crystal & space group & system & experiment & functional & remark & highest-frequency Γ mode without LO–TO splitting [cm⁻¹] \\
\hline
AuIn$_2$Ag$_2$Sb & R$\bar{3}$m, No. 166 & - & - & PET-OMAD-S (machine-learned potential) & without LO-TO splitting & 144 \\
CuAgZnSiSTe3 & P1 & +0.8% biaxial strain in the (001) plane & - & MACE-MPA-0 (machine-learned potential) & without LO-TO splitting & 379 \\
KBeP & P$\bar{6}$m2, No. 187 & - & - & DFT-PBEsol & without LO-TO splitting & 613 \\
TiCoNiAl & F$\bar{4}$3m, No. 216 & - & - & DFT (r2SCAN) & without LO-TO splitting & 337 \\
Cr2Co & Fd-3m & -0.5% biaxial strain in the (111) plane & - & hybrid DFT (HSE06) & without LO-TO splitting & 314 \\
RbBrF$_2$ & R$\bar{3}$m, No. 166 & biaxial ε$_∥$ = -0.75%, (0001) plane & - & HISS & without LO-TO splitting & 494 \\
Sr$_2$CoZnO$_2$Se$_2$ & P3m1, No. 156 & - & - & CHGNet 0.3.0+D3(BJ) (machine-learned potential) & not the ground state; without LO-TO splitting & 546 \\
NiPd$_5$ & Cmmm, No. 65 & - & - & DFT (r2SCAN) & doubtful: the run may have ended in a false, metastable or unconverged electronic or spin state; without LO-TO splitting & 225 \\
ordered Mg$_{0.25}$Cd$_{0.25}$Zn$_{0.5}$Se & R3m, No. 160 & lattice fixed to that of MgCdZn$_2$S$_4$ & - & DFT (r2SCAN) & without LO-TO splitting & 376 \\
wurtzite indium antimonide & P6$_3$mc, No. 186 & - & InSb (F-43m): highest zone-centre phonon = 179.5 cm⁻¹ (300 K, THz-TDS and far-FTIR reflectivity) & PET-OMAD-S (machine-learned potential) & without LO-TO splitting & 174 \\
Rh3Ir & Pm-3m & - & - & hybrid DFT (HSE06) & without LO-TO splitting & 237 \\
Cs$_4$SiCN$_4$ & C2/m, No. 12 & - & - & DFT-PBEsol & without LO-TO splitting & 1932 \\
ordered Mg$_{0.2}$Cd$_{0.4}$Zn$_{0.4}$O & R3m, No. 160 & biaxial ε$_∥$ = -2%, (10$\bar{1}$0) plane & - & hybrid DFT (HSE06) & without LO-TO splitting & 649 \\
1T-palladium diselenide & - & uniaxial [0001] strain of -2% & unstrained PdSe2 (orthorhombic puckered pentagonal layered, Pbca): highest zone-centre phonon = 271.5 cm⁻¹ (300 K, Raman) & MACE-MPA-0 (machine-learned potential) & without LO-TO splitting & 192 \\
Ca2VN3 & C2/c & on the lattice of Ca2NbN3 & - & HSEsol & without LO-TO splitting & 786 \\
black orthorhombic cesium lead triiodide & - & biaxial ε$_∥$ = -1%, (001) plane & - & DFT-PBEsol & without LO-TO splitting & 117 \\